| Compound | Space group | Case | Method | Remark | Result | measured |
|---|---|---|---|---|---|---|
| Li6S2HI | C2, No. 5 | +3% biaxial strain in (001), no Poisson relaxation | PBEsol+D3 | - | theoretical minimum direct band gap 3.596 eV | - |
| PtSnS2Se2 | Pm, No. 6 | - | PBE+D3(BJ) | without LO-TO splitting | maximum zone-center phonon frequency (no LO-TO splitting) 307 cm⁻¹ | - |
| rodolicoite (iron phosphate) | - | - | PET-OMat-S (machine-learned potential) | not the ground state | cell volume per atom 15.0 Å3/atom | volume 13.94 Å³/atom (diffraction) |
| W8SiCN6 | Fmm2, No. 42 | under uniaxial strain of -1% in the [100] direction | DFT-PBEsol | - | cell volume per atom 10.7 Å3/atom | - |